Simulation summary

Calculations on umangite (Cu3Se2) (ε_biax = +2% in the (001) plane) with PET-MAD-S 1.6 (machine-learned potential) yield a V/N of 17.6 Å^3/atom. Experiment gives unstrained Cu3Se2 (P-421m) a volume of 17.54 Å³/atom (diffraction).
With PBE+U, we obtain for Sr2MnTi2O7 (P-421m) a largest local spin magnetic moment μ_spin of 4.540 Bohr magnetons.
With PBE0@PBE, we obtain for a nanosheet of ordered In0.5Ga0.5S (+1% uniaxial strain along the shortest lattice vector, other dimensions fixed) an electron affinity (EA) of 3.89 eV.
With PET-OMat-S (machine-learned potential), we obtain for PtCo2NiSi8 (R3m) a B_0 of 146 GPa.
Calculations on Ag4CuNiSn2 (P-4m2) with PET-OMat-S (machine-learned potential) yield a frequency of the lowest Γ-point optical mode (negative values denote imaginary frequencies) of 52.39 1/cm.
Calculations on In2NAs (Pmn21) (using the In2NSb cell parameters) with r²SCAN yield a density of states N(E) averaged over approximately E_F ± 0.2 eV of 0.268 states/eV per atom.
Calculations on antifluorite Ir2P with r²SCAN yield a density of states N(E) averaged over approximately E_F ± 0.2 eV of 0.267 states/eV per atom and a ⟨v_F⟩ of 10.99 10⁵ m/s.
With PBE, we obtain for smithsonite (ZnCO3) a V/N of 9.8 Å^3/atom. Measurements on it find a volume of 9.39 Å³/atom (diffraction).
Calculations on WTiC (R3m) with vdW-DF (remark: doubtful: it includes the strain energy of another functional's geometry) yield an enthalpy of formation of -0.42 eV/atom.
Calculations on WGeSi (Cm) (+3% uniaxial deformation along [010]) with LDA yield a d_max from W to its first coordination shell of 2.712 Å and a ⟨ε_⊥⟩ of -0.415 %.
With LDA, we obtain for BaBi2 (P6/mmm) (using the BaSb2 cell parameters) a density of states N(E) averaged over approximately E_F ± 0.2 eV of 0.564 states/eV per atom.
Calculations on SnHgSe2 (P-6m2) with r2SCAN+rVV10 yield a V/N of 34.8 Å^3/atom.
With PBE, we obtain for WMo3 (R-3m) (-1.2% uniaxial strain along [1-100]) a density of states N(E) averaged over approximately E_F ± 0.2 eV of 0.583 states/eV per atom, a ⟨v_F⟩ of 7.388 10⁵ m/s, an E_strain of 2.391 meV atom⁻¹ and a σ (uniaxial, tension positive) of -3.862 GPa.
Calculations on Au (Fm-3m) with PBE yield a V/N of 17.9 Å^3/atom. As measured, Au (Fm-3m) has a volume of 16.96 Å³/atom (diffraction).
With PBEsol+D3(BJ), we obtain for AlBN2 (P3m1) (P = 16 GPa) a directionally averaged hole effective mass (harmonic mean) of 0.871 m_e.
With PBEsol, we obtain for wurtzite AlP (P = 1 GPa) a frequency of the lowest Γ-point optical mode (negative values denote imaginary frequencies) of 95.80 1/cm and an average ε_∞ of 8.399. When AlP (F-43m) at ambient pressure is measured, the electronic permittivity is 7.54.